{"formula": "rutile (titanium dioxide)", "observed": "formation enthalpy -945 kJ/mol (rutile, 298 K)", "xc": "LAK", "remark": "doubtful: it includes the strain energy of another functional's geometry", "energy of formation [eV/atom]": -3.42}
{"formula": "TiTaC₂ (titanium tantalum carbide)", "sg": "#123", "case": "+2% strain along [100], no Poisson relaxation", "xc": "r2SCAN", "remark": "without LO-TO splitting", "top optical phonon [cm-1]": 619}
{"formula": "ordered Ge₁.₅Si₁.₅N₄", "sg": "#174", "case": "-1.5% (0001) biaxial strain", "xc": "HSE06@PBE", "computed band gap [eV]": 4.91}
{"formula": "KLiTe", "sg": "P4/nmm", "case": "-1% biaxial strain in the (001) plane", "observed": "unstrained KLiTe (P4/nmm): a = 4.839 Å (Guinier X-ray powder diffraction)", "xc": "PBE", "lattice constant a [Å]": 4.795, "lattice constant c [Å]": 7.834, "density [g/cm³]": 3.202, "mean distance to the nearest neighbour [Å]": 3.094, "shortest distance from K to its first shell of neighbours [Å]": 3.558, "longest distance from K to its first shell of neighbours [Å]": 3.632}